DFT results

Calculations on orthorhombic InAlBi2 [No. 59] with r²SCAN yield a frequency of the lowest Γ-point optical mode (negative values denote imaginary frequencies) of 12.43 cm-1.

Measurements on unstrained Sr4Ti3O10 (I4/mmm) find an electronic permittivity of 4.7 (powder, infrared reflectivity fit). Calculations on n = 3 Ruddlesden–Popper Sr4Ti3O10 (+0.5% (001) biaxial strain) with r²SCAN yield a frequency of the lowest Γ-point optical mode (negative values denote imaginary frequencies) of -68.34 cm-1, an ε_∞ (isotropic average) of 5.091, a polarization-averaged long-wavelength refractive index of 2.256 and a birefringence Δn (n_e − n_o) of -0.033.

With HSE, we obtain for tetragonal HfLu2Au [No. 123] a frequency of the lowest Γ-point optical mode (negative values denote imaginary frequencies) of 72.40 cm-1.

With PET-OMat-S (machine-learned potential), we obtain for monoclinic NaLi3B2F10 [No. 12] (+0.5% (001) biaxial strain) a frequency of the lowest Γ-point optical mode (negative values denote imaginary frequencies) of -99.85 cm-1.

Calculations on Pb5CdSe6 [C2/m] with GGA-PBEsol yield a frequency of the lowest Γ-point optical mode (negative values denote imaginary frequencies) of 38.45 cm-1.

With r²SCAN, we obtain for CaAuLi [Imm2] a frequency of the lowest Γ-point optical mode (negative values denote imaginary frequencies) of 52.71 cm-1.

Calculations on W2SO5 [P4mm] with MACE-MPA-0 (machine-learned potential) (remark: doubtful: it relaxed to a cell whose proportions differ from the given one's by over 8%) yield a frequency of the lowest Γ-point optical mode (negative values denote imaginary frequencies) of -85.46 cm-1.

With HSE, we obtain for tetragonal ZrTaRu2 [No. 123] a frequency of the lowest Γ-point optical mode (negative values denote imaginary frequencies) of 106.5 cm-1.

In experiments on unstrained Ga2O3 (β, C2/m), the thermal conductivity is 21 W/(m K). Calculations on β-Ga2O3 [C2/m] (-2% uniaxial strain along [010]) with r²SCAN yield a frequency of the lowest Γ-point optical mode (negative values denote imaginary frequencies) of 110.1 cm-1, an isotropic average of the lattice thermal conductivity tensor at 300 K of 20.74 W/mK and an average κ_L at 300 K (isotopically pure) of 20.98 W/mK.

Calculations on tetragonal Mn3Co4Ge [No. 139] (+1.6% (100) biaxial strain) with PET-OMat-S (machine-learned potential) yield a frequency of the lowest Γ-point optical mode (negative values denote imaginary frequencies) of 152.3 cm-1.

Calculations on CrB-type TaB (+1.6% (001) biaxial strain) with GGA-PBEsol yield a frequency of the lowest Γ-point optical mode (negative values denote imaginary frequencies) of 160.8 cm-1.

Calculations on tetragonal Pt2CoAl3 [No. 123] (uniaxial strain ε = -0.75% along [110]) with r²SCAN yield a frequency of the lowest Γ-point optical mode (negative values denote imaginary frequencies) of 51.48 cm-1.

Calculations on MnP-type PdSi (-3.6% (100) biaxial strain) with HSE yield a frequency of the lowest Γ-point optical mode (negative values denote imaginary frequencies) of 97.57 cm-1.

With GGA-PBEsol, we obtain for rhombohedral InAl3AsSb3 [No. 160] (constrained to the GaAl3AsSb3 lattice) a frequency of the lowest Γ-point optical mode (negative values denote imaginary frequencies) of 26.70 cm-1.

With GGA-PBEsol, we obtain for tetragonal AgAuSn4 [No. 123] a frequency of the lowest Γ-point optical mode (negative values denote imaginary frequencies) of 36.01 cm-1.

Calculations on SrRuGa3 [I4mm] with GGA-PBEsol yield a frequency of the lowest Γ-point optical mode (negative values denote imaginary frequencies) of 85.18 cm-1, a phonon-limited in-plane resistivity ρ_ab at 300 K of 30.96 μΩ cm, a phonon resistivity ρ_ph parallel to c at T = 300 K of 52.86 μΩ cm, a λ of 0.574 and an electron mean free path (EMFP) at 300 K of 4.772 nm.